BaAgN2 (#123) was studied in DFT-LDA, where its DOS near E_F (about ±0.2 eV) equals 1.113 states/eV per atom and its average v_F equals 2.912 10⁵ m/s.

Within DFT (PBEsol), A7 Sb is found to have a mean atomic volume of 29.9 A^3/atom. Measurements on Sb (R-3m) find a volume of 30.20 Å³/atom (diffraction).